Calculated properties

GeTi3O8 in P312, No. 149, under uniaxial strain of -4.5% in the [0001] direction by PET-OMat-S+D3(BJ) (machine-learned potential) (remark: without LO-TO splitting) → top zone-centre optical mode 1046 cm^-1
smithsonite (ZnCO3) in R-3c, -3.6% uniaxial strain along [0001], other dimensions held by DFT-PBEsol (remark: without LO-TO splitting) → top zone-centre optical mode 1425 cm^-1; vs lab value: unstrained ZnCO3 (R-3c): highest zone-centre phonon = 1408 cm⁻¹ (powder, Raman)
TiCrSe3 in R3c, No. 161 by DFT-PBE → volumetric mass density 5.529 g cm⁻³, average nearest-neighbour interatomic distance 2.529 Å, lattice parameter a 6.331 Å, lattice parameter c 17.48 Å, ⟨dNN⟩ (Se site, 4-fold coordination) 2.560 Å
Ni3Cu5 in Cm, No. 8, ε_biax = +0.75% in the (001) plane by MACE-MPA-0 (machine-learned potential) → volume per atom 11.6 A^3/atom
RbGeBrI2 in Cm, No. 8, under uniaxial strain of +3.6% in the [001] direction, other dimensions fixed by PET-OMat-S (machine-learned potential) → elastic strain energy 1.958 meV atom⁻¹, axial stress under uniaxial loading (tensile positive) 0.368 GPa
Y2Sc4InN7 in R3m, No. 160, ε_biax = +3% in the (11-20) plane by DFT-PBE (remark: doubtful: the gap is so narrow that the bands may be inverted) → directionally averaged hole effective mass (harmonic mean) 0.434 m_0
MoMnCdAl9 in P-6m2, No. 187 by MACE-MPA-0 (machine-learned potential) (remark: doubtful: it relaxed to a cell whose proportions differ from the given one's by over 8%) → volume per atom 17.0 A^3/atom
MoReS2Se2 in Cm, -2.4% uniaxial strain along [010] by DFT (LDA) → calculated band gap Eg 0.00 eV
InAl2PAs2 in Imm2, No. 44 by DFT (LDA) → directionally averaged hole effective mass (harmonic mean) 0.165 m_0
GeSc4Te7 in P-3m1, No. 164 by rev-vdW-DF2 → volume per atom 29.2 A^3/atom
ordered Mg0.5Zn0.5O in R-3m, No. 166 by DFT (LDA) → volume per atom 9.2 A^3/atom
ordered Ta0.4Nb0.6C in Immm, No. 71 by PW91 → calculated band gap Eg 0.00 eV
Pb2F2ClBr in P4mm, No. 99, under uniaxial strain of +1.5% in the [100] direction by PET-MAD-S 1.6 (machine-learned potential) → elastic strain energy 0.813 meV atom⁻¹, axial stress under uniaxial loading (tensile positive) 0.781 GPa
In5AlAs6 in Cm, No. 8 by LAK → conduction-band effective mass 0.06 m_0
PtSn4 in Ccce, No. 68, ε_biax = +0.5% in the (001) plane by DFT-PBEsol → calculated band gap Eg 0.00 eV; vs lab value: unstrained PtSn4 (orthorhombic PtSn4 type, Ccce): band gap = 0 eV (metallic, no gap)
L12 ScIn3 by PET-OMAD-S (machine-learned potential) → bulk modulus 63 GPa
ordered Ga0.75Al0.25N in Cm, No. 8, ε_biax = +2% in the (001) plane by GFN1-xTB (tight binding) → elastic strain energy 5.347 meV atom⁻¹, ⟨σ∥⟩ (tension positive) 3.270 GPa
rock-salt zirconium nitride, ε_biax = +2.4% in the (001) plane by DFT-PBEsol (remark: without LO-TO splitting) → top zone-centre optical mode 516 cm^-1
ordered TiGe0.5Si1.5 in C222, No. 21, under uniaxial strain of +1.2% in the [001] direction by DFT-PBE → volume per atom 14.8 A^3/atom
NaLaZr2O6 in I-42m, No. 121 by MACE-MPA-0 (machine-learned potential) → relative energy E_rel (reference: Imm2 structure) 19.18 meV atom⁻¹
alpha-germanium telluride, P = 4 GPa by optB88-vdW → calculated smallest direct gap 0.524 eV
FeNi2Ge in P4/mmm, No. 123, ε_biax = -1% in the (001) plane by DFT-PBEsol (remark: not the ground state) → lattice parameter a 3.495 Å, lattice parameter c 3.620 Å, volumetric mass density 9.232 g cm⁻³, average nearest-neighbour interatomic distance 2.471 Å, shortest bond length from Ni to its first coordination sphere 2.471 Å, longest Ni–neighbour distance in the first coordination sphere 2.516 Å
bcc silver by DFT-PBE → density of states within about 0.2 eV of the Fermi energy 0.289 states/eV per atom, average electron speed at the Fermi level 13.62 10⁵ m/s, c11 83.95 GPa, c12 92.80 GPa, c44 52.85 GPa
Ni5Zn2Al3 in P4/mmm, No. 123, ε_biax = +2% in the (100) plane by rev-vdW-DF2 → density of states within about 0.2 eV of the Fermi energy 0.484 states/eV per atom
D022 Mn3Ga by revPBE → net magnetization 0.45 Bohr magnetons per atom; vs lab value: saturation moment per atom = 0.1 μB (D0_22)
Na2CaNI in P4/mmm, No. 123 by PET-MAD-S 1.6 (machine-learned potential) → volume per atom 22.6 A^3/atom
TiNbCo4 in F-43m, No. 216 by DFT-PBE → volume per atom 12.5 A^3/atom
In4BSb5 in Cm, No. 8 by DFT-PBE → ⟨dNN⟩ (B site, 4-fold coordination) 2.425 Å
CdGeBr6, sheet by HSE06@PBE → calculated band gap Eg 2.62 eV
GeSiN2O in Cm, No. 8, under uniaxial strain of +2% in the [010] direction by HSE06@PBE → calculated band gap Eg 4.78 eV
AgCo2Ni in Pmm2, No. 25 by PET-OMat-S (machine-learned potential) → polycrystalline shear modulus in the Voigt-Reuss-Hill approximation 48.12 GPa, aggregate Young's modulus Y (VRH) 130.4 GPa, Voigt-Reuss-Hill Poisson ratio ν_VRH 0.355, polycrystalline longitudinal sound velocity 4.787 km/s, polycrystalline shear wave velocity 2.271 km/s, ΘD (elastic) 326.4 K
vacancy-ordered double perovskite cesium hexachlorostannate in Fm-3m, No. 225, ε_biax = -2% in the (001) plane by DFT-PBE → calculated smallest direct gap 2.310 eV; vs lab value: unstrained Cs2SnCl6 (Fm-3m): optical gap = 4.66 eV (diffuse reflectance)